First-principles data

MoVSi₂ (space group Pmm2, No. 25); MS1; calculated Eg: 0.0 eV
ScLuN₂ (space group P3m1, No. 156); r2SCAN meta-GGA; calculated Eg: 0.2 eV
KRbCdSnCl6 (space group R3); DFT (PBEsol); calculated Eg: 2.1 eV
Ga₂CdO₄ (space group P4̄2m, No. 111), +2.4% biaxial strain in the (001) plane, other dimensions held; HSE06 hybrid DFT; calculated Eg: 3.0 eV; vs experimental value: unstrained Ga2CdO4 (Fd-3m): band gap 3.5 eV (powder, diffuse reflectance)
half-Heusler SnRhTa; DFT (PBEsol); calculated Eg: 1.1 eV
AlGa₂BN₄ (space group P4̄2m, No. 111), +2.25% shear strain between [100] and [001]; DSH; calculated Eg: 4.7 eV
bct In, +3% biaxial strain in the (100) plane; HISS; calculated Eg: 0.0 eV; vs experimental value: unstrained In (I4/mmm): band gap 0 eV (a metal, no gap)
ReMoV₂ (space group F4̄3m, No. 216); HSE06 hybrid DFT; calculated Eg: 0.0 eV
AgInTe2O8 (space group C2/m), +3% biaxial strain in the (001) plane; r2SCANh (remark: doubtful: it relaxed to a cell whose proportions differ from the given one's by over 8%); calculated Eg: 1.2 eV
InS (space group R-3m); HSE06 hybrid DFT; calculated Eg: 1.6 eV; vs experimental value: InS (β, orthorhombic, Pnnm): band gap 2.07 eV (indirect)
Au₂Mn (space group Immm, No. 71); AM05; calculated Eg: 0.0 eV
ZnZr₃ (space group Pmmm, No. 47); HSE06 hybrid DFT; calculated Eg: 0.0 eV